First-principles data

| compound | space group | functional | volume [Å³/atom] | experimental value |
|---|---|---|---|---|
| PtSiS | Pbca | HSE06 hybrid DFT | 16.4 | - |
| HgCa₂AsP | Cmc2₁, No. 36 | r2SCAN+rVV10 | 23.8 | - |
| AlSi₈C₈N | P3m1, No. 156 | r2SCAN+rVV10 | 10.3 | - |
| TiW3O8 | Pm | r2SCAN+U | 10.9 | - |
| V₄CdO₁₁ | Cmcm, No. 63 | r2SCAN meta-GGA | 14.1 | - |
| La2ZrTiO4N2 | Pc | r2SCAN meta-GGA | 13.3 | - |
| GaAgSi₂As₂P₂ | P-4, No. 81 | r2SCAN meta-GGA | 20.9 | - |
| Cu13Al2SnS16 | Cm | r2SCAN meta-GGA | 17.8 | - |
| CuMgO2 | Cmme | r2SCAN+U | 9.4 | - |
| Cs2(NO3)Br | Pnma | r2SCAN+rVV10 | 24.5 | - |
| Cu₂Co₂Ti₃Sb₄ | R-3m, No. 166 | r2SCAN meta-GGA | 18.3 | - |
| TaCrGd₂O₇ | Imma, No. 74 | r2SCAN+U | 12.3 | - |
| Al₂₅Si₄ | I-43m, No. 217 | r2SCAN meta-GGA | 16.3 | - |
| GeBrCl₂ | C2/c, No. 15 | r2SCAN+rVV10 | 24.9 | - |
| LiAsSe₂ | P2₁/c, No. 14 | r2SCAN+rVV10 | 21.8 | LiAsSe2 (Cc): volume = 21.74 Å³/atom (100 K, diffraction) |
| dizinc pyrophosphate | P1, No. 1 | HSE06 hybrid DFT | 14.6 | Zn2P2O7 (C2/c): volume = 10.96 Å³/atom (diffraction) |
| In₂SrAsP | P6₃mc, No. 186 | r2SCAN+rVV10 | 27.1 | - |
| Sr2NiTiO5 | P4/mmm | r2SCAN+rVV10 | 12.3 | - |
| ScDySe₃ | Pnma, No. 62 | r2SCANh | 24.1 | - |
| rock-salt YN | Fm-3m | r2SCAN meta-GGA | 14.7 | volume = 14.65 Å³/atom (diffraction) |
| Ti₃SiN₂ | P6₃/mmc, No. 194 | r2SCAN meta-GGA | 11.3 | - |
| NiHg₃Cs₂O₆ | R-3, No. 148 | r2SCAN+U | 19.4 | - |
| Al₂CTe | Pna2₁, No. 33 | r2SCAN meta-GGA | 18.7 | - |
| Sc₄Te₄Se | C2/m, No. 12 | r2SCAN+rVV10 | 26.1 | - |